Crystal & Symmetry & System & Functional & Volume per atom [Å³/atom] & expt. \\
\hline
Li2PtF6 & P42/mnm & +2% biaxial strain in the (001) plane & PBEsol & 11 & unstrained Li2PtF6 (P42/mnm): volume = 10.93 Å³/atom (150 K, diffraction) \\
Fe2CoPdNi4 & Pmmm & - & EAM (force field) & 12 & - \\
SiSe$_{2}$ & P3$_{1}$21 & - & RPBE & 28 & SiSe2 (Ibam): volume = 28.25 Å³/atom (diffraction) \\
CdYCsSe$_{3}$ & Cmcm & - & AM05 & 32 & volume = 30.91 Å³/atom (153 K, diffraction) \\
Pb4SeTe3 & R-3m & +1.2% biaxial strain in the (0001) plane & GFN1-xTB (tight binding) & 29 & - \\
Re$_{3}$Al & R$\bar{3}$m & - & MACE-MPA-0 (machine-learned potential) & 15 & - \\
PbRbI$_{2}$Br & Pmmm & - & PBEsol & 43 & - \\
SnTa$_{3}$S$_{8}$ & Imm2 & - & PBE+D3(BJ) & 20 & - \\
In2GaAlO6 & P-6m2, hexagonal & at 3 GPa & WC & 11 & - \\
delta′-NbN & - & - & PBEsol & 10 & volume = 10.55 Å³/atom (diffraction) \\
orthorhombic ZnGeN2 & Pna21 & - & PBE & 12 & volume = 11.40 Å³/atom (diffraction) \\
AlTiSc$_{2}$O$_{6}$ & P4/mmm & - & PBE & 11 & - \\
Mn$_{2}$STe & R$\bar{3}$m & +2.4% uniaxial strain along [0001] & PBEsol & 18 & - \\
CoF$_{2}$ & P4$_{2}$/mnm & -1.2% biaxial strain in the (001) plane & PET-OMat-S (machine-learned potential) & 12 & unstrained CoF2 (P42/mnm): volume = 11.68 Å³/atom (diffraction) \\
Ge$_{3}$SiC$_{2}$ & P3m1 & - & GFN1-xTB (tight binding) & 17 & - \\
NiPtTi$_{2}$Si$_{2}$ & P2$_{1}$/m & - & PBE & 14 & - \\
orthorhombic VCrO$_{4}$ & - & - & PET-OMat-S (machine-learned potential) & 12 & volume = 11.38 Å³/atom (diffraction) \\
α-CdSO4 & - & - & PBEsol & 12 & volume = 12.12 Å³/atom (diffraction) \\
CdHgSTe & R3m & - & LDA & 29 & - \\
famatinite (Cu$_{3}$SbS$_{4}$) & - & +2% biaxial strain in the (001) plane & PET-OMAD-S (machine-learned potential) & 19 & unstrained Cu3SbS4 (I-42m): volume = 19.55 Å³/atom (diffraction) \\
HfGe & Fm-3m & - & optB86b-vdW & 20 & - \\
NbHfSi$_{2}$O$_{8}$ & P$\bar{4}$m2 & - & PBE & 10 & - \\
CdPd & P$\bar{6}$m2 & - & PBE & 18 & CdPd (P4/mmm): volume = 16.64 Å³/atom (diffraction) \\
In2AuBi & F-43m & - & PBE & 26 & - \\